DFT results

The (100) facet of SrMgAu₅ intermetallic (space group I4̄m2) (t_film = 3.6 Å) was studied in r2SCAN+SOC (remark: doubtful), where its density of states N(E) averaged over approximately EF ± 0.2 eV equals 0.382 states/eV per atom.

Within PET-OMat-S (machine-learned potential), Co2PdNi (space group I-4m2) is found to have an E_form of 0.05 eV atom⁻¹.

A gold-on-magnesium substitution (AuMg) in NaMgIrH₆ (sodium magnesium iridium hydride) (space group F4̄3m) (on 1 of 4 sublattice sites) was studied in B3PW91, where its calculated largest Eg near the Fermi energy equals 3.382 eV, its calculated energy gap between occupied and unoccupied states equals 0.000 eV, its net spin magnetisation per cell equals 1 μ_B and its maximum spin magnetic moment on a single atom equals 0.252 μ_B.

The (100) facet of CrB-type VB (t_film = 6.0 Å) was studied in r2SCAN, where its density of states N(E) averaged over approximately EF ± 0.2 eV equals 0.770 states/eV per atom.

SrCaPb2Te4 (space group P2/m) was studied in PBEsol, where its calculated bandgap equals 1.40 eV.

Within PBEsol, Sc3RhAl3Si2 (space group P-62m) is found to have an elastic constant C33 of 213.0 GPa, an elastic constant C44 of 107.0 GPa, a Poisson's ratio (Voigt–Reuss–Hill average) of 0.208, a longitudinal wave velocity of the polycrystalline aggregate of 7.495 km s⁻¹, a vt (polycrystal) of 4.551 km s⁻¹ and a Debye temperature from elastic wave velocities of 586.0 K.

A neutral native germanium interstitial (Geᵢ) in HfPtGe (hafnium platinum germanide) (space group Pnma) (24-atom cell, μi = μi(pure element)) was studied in PET-OMAD-S+D3(BJ) (machine-learned potential), where its formation energy E_f equals 5.78 eV.

Within PBEsol, FrNa₂SbS₄ (space group I4̄2m) (remark: without LO-TO splitting) is found to have a highest-frequency Γ mode without LO–TO splitting of 366 cm⁻¹.

A neutral vacant chromium site (VCr) in AuCr₄GaS₈ (gold chromium gallium sulfide) (space group F4̄3m) (simulation box of 28 atoms) was studied in r2SCAN (remark: not the ground state), where its average outward displacement of the defect's nearest neighbors equals 0.065 Å and its max. displacement of host atoms equals 0.193 Å.

Within GAM, ε-InSe is found to have a calculated largest Eg near the Fermi energy of 0.528 eV and a calculated energy gap between occupied and unoccupied states of 0.528 eV. Experimentally, InSe (P-6m2) has a band gap of 1.31 eV (4 K, near-band-edge photoluminescence peak).

Within r2SCAN, a neutral vacant ruthenium site (VRu) in LaMnRuC₂ (lanthanum manganese ruthenium carbide) (space group I4̄m2) (simulation box of 25 atoms) (remark: doubtful: the average over energy may be far from the value at the Fermi level itself, and can even change the other way) is found to have a density of states N(E) averaged over approximately EF ± 0.4 eV of 0.472 states/eV per atom.

Within r2SCAN, the (010) facet of Pt₅Ni intermetallic (space group Cmmm) (t_film = 17.4 Å) (remark: doubtful) is found to have a work function Φ of 5.60 eV.

A neutral Ge vacancy in Mg2Cu3Ge (space group R-3m) (24-atom cell, from the pure elements) was studied in PBEsol, where its formation energy E_f equals 1.61 eV.

Within LDA, V5Cr4 (space group I4/mmm) (remark: doubtful: it includes the strain energy of another functional's geometry) is found to have an E_form of -0.06 eV atom⁻¹.

The (11-20) surface of Ga2Al2NP3 (space group R3m) (9.2 Å film) was studied in HISS (remark: doubtful: it includes the strain energy of another functional's geometry), where its specific surface energy equals 0.53 J/m².

A neutral Nb-on-W antisite in NbWMo6 (space group P4/mmm) (32-atom cell, from the pure elements) was studied in PBEsol, where its formation energy E_f equals -0.36 eV.

The (101̄0) facet of YAuO₂ (yttrium gold oxide) (space group P6₃/mmc) (t_film = 15.3 Å) was studied in r2SCAN, where its valence band maximum below the vacuum level equals 5.57 eV.

Within PBEsol, a neutral calcium antisite on the copper site (CaCu) in quadruple perovskite CaCu₃Mn₄O₁₂ (simulation box of 40 atoms) is found to have a density of states N(E) averaged over approximately EF ± 0.4 eV of 0.177 states/eV per atom, a spin polarization around the Fermi energy of 1.61 %, a net spin magnetisation per cell of 19 μ_B and a maximum spin magnetic moment on a single atom of 2.274 μ_B.

ZrTiSn intermetallic (space group P4/nmm) was studied in r2SCAN+rVV10+SOC, where its density of states N(E) averaged over approximately EF ± 0.4 eV equals 0.878 states/eV per atom.

The (110) facet of MnFe₂Co₃ intermetallic (space group P4/mmm) (t_film = 8.0 Å) was studied in HSE06 (remark: doubtful), where its spin polarization around the Fermi energy equals 8.57 %.

Within GW (G0W0 from r2SCAN), Ta substituting for Nb (site 1 of 2) in NbS3-I (space group P-1) (1 in 8) is found to have a calculated largest Eg near the Fermi energy of 0.978 eV and a calculated energy gap between occupied and unoccupied states of 0.978 eV. Experiment gives undoped NbS3 (P-1) a band gap of 1.0 eV (photoconduction edge).

A neutral Sc-on-Au antisite in ScAu4Zn3 (space group P4/mmm) (32-atom cell, from the pure elements) was studied in WC (remark: doubtful: it includes the strain energy of another functional's geometry), where its formation energy E_f equals 0.16 eV.

Within LDA, a neutral palladium antisite on the tin site (PdSn) in Pd₄NiCuSn₂ intermetallic (space group Pmmm) (32-atom cell, μi = μi(pure element)) (remark: doubtful: it includes the strain energy of another functional's geometry) is found to have a formation energy E_f of 1.27 eV.

Within vdW-DF3-opt1, the (100) facet of BaCaZnBi₂ intermetallic (space group Cmc2₁) (t_film = 4.8 Å) is found to have an electron affinity of 2.67 eV.

The (101) facet of TlSe-type TlS (t_film = 5.1 Å) was studied in LDA (remark: doubtful: it includes the strain energy of another functional's geometry), where its specific surface energy equals 0.32 J/m².

Within B3LYP, NaVF₄ (sodium vanadium fluoride) (space group P2₁/c) is found to have a calculated energy gap between occupied and unoccupied states of 3.248 eV and a maximum spin magnetic moment on a single atom of 1.611 μ_B.

Within r2SCAN, NiCuAl₂ intermetallic (space group Fm3̄m) is found to have an E_form of -0.47 eV atom⁻¹.

YPdAs (yttrium palladium arsenide) (space group Pnma) was studied in PET-OMAD-S (machine-learned potential), where its volume per atom equals 18.7 Å3/atom.

Within LDA, the (001) facet of Pb₅Se₄Te (space group I4/mmm) (t_film = 15.4 Å) is found to have an electron affinity of 4.37 eV.

A neutral indium antisite on the nickel site (InNi) in NiAgIn₄ intermetallic (space group P4/mmm) (simulation box of 24 atoms) was studied in PBEsol, where its density of states N(E) averaged over approximately EF ± 0.4 eV equals 0.356 states/eV per atom.

The (112̄0) facet of HfN (hafnium nitride) (space group P6₃/mmc) (t_film = 7.9 Å) was studied in PBEsol, where its work function Φ equals 3.63 eV. Experimentally, HfN (Fm-3m) has a work function of 3.7 eV.

Ga₄Al₃P₃As₄ (space group R3m) was studied in mBEEF (remark: doubtful: it includes the strain energy of another functional's geometry), where its E_form equals -0.55 eV atom⁻¹.